MACE-MPA-0 (machine-learned potential) run on Hf2TaZr3GaBi2 (#38) finished: shear modulus (Hill average) = 50.91 GPa, Young's modulus (Hill average) = 131.8 GPa, highest zone-centre vibration of the computed cell = 229.7 cm⁻¹, energy of mixing from Hf3Zr3GaBi2 and Ta3Zr3GaBi2 in the P-62m structure = 5.275 meV/atom, Poisson's ratio (Hill average) = 0.294, longitudinal speed of sound in a polycrystal = 3.982 km/s
DFT (r2SCAN) run on Y8C2BiSb3 (Amm2) finished: volume = 26.0 Å³/atom
hybrid DFT (HSE06) run on La2CoAg (#11), (010)-oriented surface, film 8.9 angstroms in thickness finished: computed band gap = 0.00 eV
r²SCAN+D3(BJ) run on PdSnS4 (C2/m) finished: lattice constant a = 11.24 Å, lattice constant b = 3.604 Å, lattice constant c = 6.184 Å
B3LYP run on Hg3ZnSe2Te2 (Pm) (remark: doubtful) finished: computed widest gap near the Fermi level = 0.487 eV, computed gap between filled and empty levels = 0.487 eV
r²SCAN+SOC run on Mo2Ir5Pt (#38), Nb_Mo defect (site 2 of 2), 1/8 substitution finished: density of states within about 0.4 eV of the Fermi level = 0.692 states/eV per atom
PET-OMat-S+D3(BJ) (machine-learned potential) run on H2P2ZrO6 (#147), atomically thin sheet, 1L nanosheet finished: cleavage energy = 0.40 J/m2
HLE17 run on MoSSe (Pmma), sheet, 1 layer finished: electron affinity = 5.48 eV
DFT-PBEsol run on V5GaAl2 (#139), (100)-oriented surface, film 3.7 angstroms in thickness finished: density of states within about 0.2 eV of the Fermi level = 1.265 states/eV per atom
DFT (r2SCAN) run on RbZn2BO3Cl2 (#155), Hg_B defect, 1/4 substitution finished: computed widest gap near the Fermi level = 2.896 eV, computed gap between filled and empty levels = 0.741 eV; vs measured: undoped RbZn2BO3Cl2 (R32): optical gap 6.25 eV (UV absorption edge)
AM05 run on MgPt2In (#123), Pb_In defect, 1/8 substitution finished: density of states within about 0.4 eV of the Fermi level = 0.330 states/eV per atom
DFT-PBEsol run on Zr2Ti2VN5 (#160), S_N defect (next to 3 V and 3 Zr), 1/20 substitution finished: density of states within about 0.4 eV of the Fermi level = 0.418 states/eV per atom
MACE-MPA-0 (machine-learned potential) run on ScPd5As (P4/mmm), Ga substituting for As, 1 in 4 finished: substitution energy = -0.05 eV
DFT (r2SCAN) run on ScNbBi (#69) finished: lattice constant a = 5.904 Å, lattice constant b = 5.905 Å, lattice constant c = 15.38 Å, density = 8.595 g/cm³, mean distance to the nearest neighbour = 2.961 Å, mean distance from Bi to its 9 nearest neighbours = 2.999 Å
DFT-PBEsol run on Sc6Ru5Co (Immm) finished: computed band gap = 0.00 eV
hybrid DFT (HSE06) run on Mg3BN3 (#123), In_B defect, 1/8 substitution (remark: doubtful) finished: computed widest gap near the Fermi level = 1.123 eV
hybrid DFT (HSE06) run on La5Tl3 (#140) finished: computed band gap = 0.00 eV
DFT (r2SCAN) run on Ca3La3Pd4 (#5), Pt_Pd defect (site 1 of 3), 1/12 substitution finished: density of states within about 0.4 eV of the Fermi level = 0.722 states/eV per atom
DFT (r2SCAN) run on CoPd2 (I4/mmm), (001) surface, 11.1 Å film finished: net magnetic moment = 0.91 μB/atom
DFT-PBEsol run on In2Ga2P3As (Fmm2), neutral As vacancy, 32-atom cell, from the pure elements finished: formation energy = 2.50 eV
rVV10 run on InSbSe3 (Cmc21), sheet, 2 layers finished: cleavage energy = 0.38 J/m2
MACE-MPA-0 (machine-learned potential) run on NbSn2Te4Se2 (#12) (remark: doubtful: it includes the strain energy of another functional's geometry) finished: formation energy = -0.29 eV/atom
DFT-PBEsol run on La3Co3Ni3As5P (#67), closely spaced dopants finished: density of states within about 0.4 eV of the Fermi level = 0.597 states/eV per atom, interaction energy of the pair (negative for attraction) = -0.076 eV
hybrid DFT (HSE06) run on Ta2TiNb3W8Cr2 (Pm) finished: density of states within about 0.4 eV of the Fermi level = 0.615 states/eV per atom
DFT (r2SCAN) run on Y2Ir3Rh (#166) finished: elastic constant C33 = 327.7 GPa, elastic constant C44 = 77.82 GPa, Poisson's ratio (Hill average) = 0.316, longitudinal speed of sound in a polycrystal = 4.851 km/s, transverse speed of sound in a polycrystal = 2.516 km/s, elastic Debye temperature = 321.3 K
hybrid DFT (HSE06) run on Ti2TaSn (P42/mmc), neutral Ta vacancy, 32-atom cell, from the pure elements (remark: doubtful: it includes the strain energy of another functional's geometry) finished: formation energy = 1.19 eV
DFT-PBEsol run on Ti2MoNi (P4/mmm) (remark: doubtful) finished: mean Fermi velocity = 2.849 10⁵ m/s
DFT-PBEsol run on YRh2B2C (Fmmm) finished: volume = 12.0 Å³/atom
DFT-PBEsol run on CoMnVS4 (#8) finished: formation energy = -0.83 eV/atom
DFT-PBEsol run on InSn2Se4 (#122), Va_In (q = 0) defect, 28-atom cell, chemical potentials of the pure elements finished: formation energy = 1.98 eV
r²SCAN+rVV10 run on KHBr2 (P63/mmc), (11-20) surface, 10.2 Å film finished: ionization energy = 6.75 eV
mBEEF run on Cs2Pb2I3Br3 (#26) (remark: doubtful: it includes the strain energy of another functional's geometry) finished: formation energy = -1.39 eV/atom